Simulation summary

1. La2Rh in R-3m, -0.8% biaxial strain in the (0001) plane: DFT-HSE06 (remark: without LO-TO splitting) ω_max(Γ) 130 cm⁻¹
2. In4AlN5 in Imm2: DFT-r2SCAN (remark: without LO-TO splitting) ω_max(Γ) 681 cm⁻¹
3. cubic MgTa3C in Pm-3m, no. 221: DFT-PBEsol (remark: without LO-TO splitting) ω_max(Γ) 679 cm⁻¹
4. MgRuGa in Pmmm: DFT-PBEsol (remark: without LO-TO splitting) ω_max(Γ) 319 cm⁻¹
5. monoclinic CsLaTi2O6 in C2/m, no. 12: SevenNet-0 (machine-learned potential) (remark: without LO-TO splitting) ω_max(Γ) 790 cm⁻¹
6. monoclinic ordered In0.5Ga0.25Al0.25P0.75As0.25 in Cm, no. 8: MACE-MPA-0 (machine-learned potential) (remark: without LO-TO splitting) ω_max(Γ) 382 cm⁻¹
7. open-framework Si (Si24), -0.8% uniaxial deformation along [010]: spline MEAM (force field) (remark: without LO-TO splitting) ω_max(Γ) 648 cm⁻¹; vs experiment: unstrained Si (Fd-3m): highest zone-centre phonon 520 cm⁻¹ (Raman scattering)
8. monoclinic CoPtCu10 in C2/m, no. 12: EAM (force field) (remark: without LO-TO splitting) ω_max(Γ) 290 cm⁻¹
9. Sc6Sn2O in P-3m1: MACE-MPA-0 (machine-learned potential) (remark: without LO-TO splitting) ω_max(Γ) 368 cm⁻¹
10. tetragonal ZnMoO4 in I4_1/a, no. 88: DFT-r2SCAN (remark: without LO-TO splitting) ω_max(Γ) 871 cm⁻¹; vs experiment: ZnMoO4 (P2/c): highest zone-centre phonon 878 cm⁻¹ (powder, FT-Raman)
11. Be2Zn2Se3S in Cm: DFT-PBEsol (remark: without LO-TO splitting) ω_max(Γ) 530 cm⁻¹
12. rhombohedral ordered Mg1.5Zn0.5GeO4 in R-3m, no. 166: PET-OMAD-S (machine-learned potential) (remark: without LO-TO splitting) ω_max(Γ) 741 cm⁻¹
13. Cs2AgBiCl6 double perovskite in Fm-3m, no. 225: DFT-PBEsol (remark: without LO-TO splitting) ω_max(Γ) 274 cm⁻¹; vs experiment: highest zone-centre phonon 282 cm⁻¹ (powder, Raman)
14. BrF5 in Cmc21: r²SCAN+D3(BJ) (remark: without LO-TO splitting) ω_max(Γ) 671 cm⁻¹
15. monoclinic ordered Sr0.5Ca0.5I2 in P2/m, no. 10, -1% (100) biaxial strain: SevenNet-0+D3(BJ) (machine-learned potential) (remark: without LO-TO splitting) ω_max(Γ) 164 cm⁻¹
16. trigonal MgYAlPb2 in P3m1, no. 156: HSE03 (remark: without LO-TO splitting) ω_max(Γ) 234 cm⁻¹
17. tetragonal Ti2ZnPb in P4/mmm, no. 123, with the lattice vectors of Ti2ZnGa: DFT (LDA) (remark: without LO-TO splitting) ω_max(Γ) 358 cm⁻¹
18. Pb3Si5 in I-42m, on the lattice of Sn3Si5: DFT-HSE06 (remark: without LO-TO splitting) ω_max(Γ) 488 cm⁻¹
19. tetragonal CuSiP2 in P-4m2, no. 115: DFT-PBEsol (remark: without LO-TO splitting) ω_max(Γ) 512 cm⁻¹
20. V2AlC MAX phase in P6_3/mmc, no. 194, under uniaxial strain of +4.5% in the [1-100] direction, other dimensions fixed: PET-MAD-S 1.6 (machine-learned potential) (remark: without LO-TO splitting) ω_max(Γ) 690 cm⁻¹
21. rhombohedral MgLa2SnO6 in R-3, no. 148: DFT-PBEsol (remark: without LO-TO splitting) ω_max(Γ) 664 cm⁻¹; vs experiment: MgLa2SnO6 (P21/c): highest zone-centre phonon 668.6 cm⁻¹ (powder, Raman)
22. rhombohedral BeMg2Zn2Te5 in R3m, no. 160, -1.2% uniaxial deformation along [1-100]: DFT-r2SCAN (remark: without LO-TO splitting) ω_max(Γ) 468 cm⁻¹
23. InAlTe3 in P21/m, +1.2% shear strain between [010] and [001]: rVV10 (remark: without LO-TO splitting) ω_max(Γ) 370 cm⁻¹
24. monoclinic Cu2CdSiSeTe3 in Cm, no. 8, -1% uniaxial deformation along [100]: PET-MAD-S 1.6 (machine-learned potential) (remark: without LO-TO splitting) ω_max(Γ) 363 cm⁻¹